Simulation summary

| formula | symmetry | case | functional | result | measured |
|---|---|---|---|---|---|
| Sc3TiNi4 | P4/mmm | - | r2SCAN | ratio of the second-greatest to the greatest of the three principal plasma energies 1; share of sunlight that a flat surface absorbs 42 %; transmittance of daylight through a film 10 nm thick 43 %; plasmonic quality −ε1/ε2 at 633 nm 0.00; reflectance at 633 nm 39 %; contrast of the reflectance between polarisations at 633 nm 7 points | - |
| DyCo2Ge2 | I4/mmm | - | r2SCAN | rise of the highest Raman-active line for 1% of linear compression 14.9 cm⁻¹ | - |
| BCsSe3 | P2_1/c, no. 14 | - | an optimally tuned hybrid (PBE-based, with a spin-orbit correction) | calculated excess of the least direct gap over the band gap, by the optimally tuned hybrid 0.11 eV | - |
| AgSe2 | Pnnm, no. 58 | - | r2SCAN | volume 24 Å³/atom | - |
| B20 GeRu | P2_13, no. 198 | - | HSE06 | calculated least direct gap 0.71 eV | band gap 0.15 eV (B20 cubic, ceramic, electrical resistivity) |
| In2S5Zn2 | R3m, no. 160 | - | optB86b-vdW | density 4.34 g/cm³; energy above competing phases 72 meV/atom | - |
| monoclinic wolframite NbO4Sc | - | - | r²SCANh, of the electrons alone, at long wavelengths | birefringence 0.119; refractive index 2.169 | - |
| Dy11In9Ni4 | Cmmm, no. 65 | (110) face, nonmagnetic calculation | r2SCAN | work function 3.4 eV | - |
| O4SmV | I4_1/amd, no. 141 | (310) face | r2SCAN | surface energy 0.8 J/m2 | - |
| C11b Al2Fe | - | - | r²SCAN, for the best-conducting or the mean polarisation | photon energy at which transitions between bands give an ε2 of 1 for the best-conducting or the mean polarisation 0.74 eV | - |
| Cd2SSe | P3m1, no. 156 | - | r2SCAN | electronic permittivity by r2SCAN 5.89 | - |
| InNi4Sb | P-6m2, no. 187 | - | r²SCAN+rVV10 | magnetic moment 0.0 μB/atom | - |
| Y3As2S | Immm | - | r²SCAN+rVV10 | volume 23 Å³/atom | - |
| chalcopyrite AgInS2 | I-42d | (110) surface | r²SCAN+rVV10 | surface energy 0.6 J/m2 | - |
| AlIn3O6 | R-3, no. 148 | - | r2SCAN | formation energy -2.2 eV/atom | - |
| CoGaHf4 | P4/nbm, no. 125 | - | r2SCAN | width of the hyperbolic range of photon energy 0.00 eV; chroma C* 2; lightness L* 77.6; redness a* 2; yellowness b* 1; least plasma energy over polarisations 2.70 eV | - |